Simulation summary

[DFT (PBEsol)] wurtzite Si0.5Ge0.5: energy relative to the Cm structure = 24.48 meV/atom
[AM05] ordered FeSe0.75Te0.25 (space group Pmm2), +2% biaxial strain parallel to (001) (remark: doubtful: it includes the strain energy of another functional's geometry): energy relative to the unstrained cell = 3.534 meV/atom
[AM05] ScVSi2 (space group Pmn2_1): volume = 15.0 Å³/atom
[r2SCAN meta-GGA] Ca3BN3 (space group P4/mmm): volume = 14.6 Å³/atom; vs experiment: volume 14.78 Å³/atom (diffraction)